| Compound | Space group | Functional | Volume per atom [Å3/atom] | expt. |
|---|---|---|---|---|
| RhPt2Al3 | P4/mmm | PET-OMAD-S (machine-learned potential) | 13.9 | - |
| ordered Ba0.75Ca0.25Se | Cmmm | DFT-r2SCAN | 34.1 | - |
| Nb-Ir compound NbIr3 | Pm-3m | DFT-PBEsol | 14.6 | volume = 14.75 Å³/atom (diffraction) |
| Au-Ag-Ga-Sn compound Au4Ag4GaSn | C2 | DFT-HSE06 | 18.0 | - |